Simulation summary

We ran r2SCAN meta-GGA on ordered ZrSi1.5Ge2.5 (No. 119) and found that its mean atomic volume is 24.3 Å^3/atom.
When rhombohedral cadmium metastannate is calculated with MACE-MPA-0 (machine-learned potential), the mean atomic volume is 13.5 Å^3/atom.
We ran r2SCAN meta-GGA on Cr3Si-type Nb3Sb and found that its mean atomic volume is 18.4 Å^3/atom. When Nb3Sb (Pm-3n) is measured, the volume is 18.24 Å³/atom (diffraction).
When Si2CSn (I-42d) is calculated with DFT-LDA, the mean atomic volume is 16.2 Å^3/atom.
We ran DFT (PBE) on ruthenium and found that its mean atomic volume is 13.8 Å^3/atom. In experiments on Ru (P63/mmc), the volume is 13.57 Å³/atom (diffraction).
When Sr2TiRuO6 (I4/m) is calculated with MACE-MPA-0 (machine-learned potential), the mean atomic volume is 12.5 Å^3/atom.
When alpha-PtZr is calculated with DFT (PBEsol), the mean atomic volume is 18.7 Å^3/atom. When PtZr (Pm-3m) is measured, the volume is 18.13 Å³/atom (diffraction).
We ran MACE-MPA-0 (machine-learned potential) on molybdenum and found that its mean atomic volume is 15.6 Å^3/atom. Experiment gives it a volume of 15.58 Å³/atom (diffraction).
When Ga2In2AsSb3 (No. 8) is calculated with PET-MAD-S 1.6+D3(BJ) (machine-learned potential), the mean atomic volume is 29.7 Å^3/atom.
We ran DFT (PBE) on W3SiGe5 (No. 42) and found that its mean atomic volume is 15.1 Å^3/atom.
When Nb3Ta3P4N2 (No. 5) is calculated with DFT (PBE), the mean atomic volume is 14.4 Å^3/atom.
When PtSeTe (No. 156) is calculated with PBE+D3(BJ), the mean atomic volume is 21.7 Å^3/atom.
When zirconium ditelluride (No. 164) is calculated with PBE+D3(BJ), the mean atomic volume is 28.4 Å^3/atom.
We ran rev-vdW-DF2 on ordered W0.5Mo0.5S2 (No. 59) and found that its mean atomic volume is 17.9 Å^3/atom.
When ReO3-type molybdenum trioxide (No. 221) is calculated with MACE-MPA-0 (machine-learned potential), the mean atomic volume is 14.3 Å^3/atom. In the lab, MoO3 (Pnma) shows a volume of 12.69 Å³/atom (diffraction).
When ordered NiGe0.5Si0.5 (No. 26) is calculated with DFT (PBEsol), the mean atomic volume is 12.5 Å^3/atom.
When MoCr2Ti3N6 (No. 174) is calculated with PET-OMat-S (machine-learned potential), the mean atomic volume is 10.0 Å^3/atom.
We ran EAM (force field) on PdPtFe2 (No. 123) and found that its mean atomic volume is 13.1 Å^3/atom.
When Si2CN4 (No. 41) is calculated with DFT (PBEsol), the mean atomic volume is 13.4 Å^3/atom.
We ran r2SCAN meta-GGA on Zr8SiCN6 (C2/m) and found that its mean atomic volume is 13.1 Å^3/atom.
When Al4InYGa4N10 (No. 6) is calculated with SevenNet-0 (machine-learned potential), the mean atomic volume is 10.0 Å^3/atom.
When AuNi3Sn4 (P2/m) is calculated with DFT (PBEsol), the mean atomic volume is 18.0 Å^3/atom.
We ran MACE-MPA-0 (machine-learned potential) on PtTiSi2 (No. 31) and found that its mean atomic volume is 14.3 Å^3/atom.
We ran DFT (PBEsol) on ordered Mo0.5W0.5N (No. 187) and found that its mean atomic volume is 10.0 Å^3/atom.
We ran PET-MAD-S 1.6 (machine-learned potential) on cadmium telluride and found that its mean atomic volume is 35.2 Å^3/atom. In the lab, it shows a volume of 34.01 Å³/atom (diffraction).
We ran GFN1-xTB (tight binding) on Si2GeC (No. 115) and found that its mean atomic volume is 16.3 Å^3/atom.
When Ir3Co (No. 44) is calculated with DFT (PBE), the mean atomic volume is 13.9 Å^3/atom.
We ran DFT (PBEsol) on ordered Mg0.8Zn0.2O (No. 71) and found that its mean atomic volume is 9.4 Å^3/atom.
When tungsten dinitride (No. 187) is calculated with DFT (PBE), the mean atomic volume is 9.6 Å^3/atom. In the lab, WN2 (R-3m) shows a volume of 13.18 Å³/atom (diffraction).
We ran DFT (PBEsol) on Ag4SrSb2 (No. 166) and found that its mean atomic volume is 22.5 Å^3/atom. Experimentally, it has a volume of 23.19 Å³/atom (295 K, diffraction).
When Hf6Al2CN (C2/m) is calculated with PET-MAD-S 1.6 (machine-learned potential), the mean atomic volume is 16.9 Å^3/atom.
When ordered TiCl1.5Br1.5 (No. 8) is calculated with PBE+D3(BJ), the mean atomic volume is 24.8 Å^3/atom.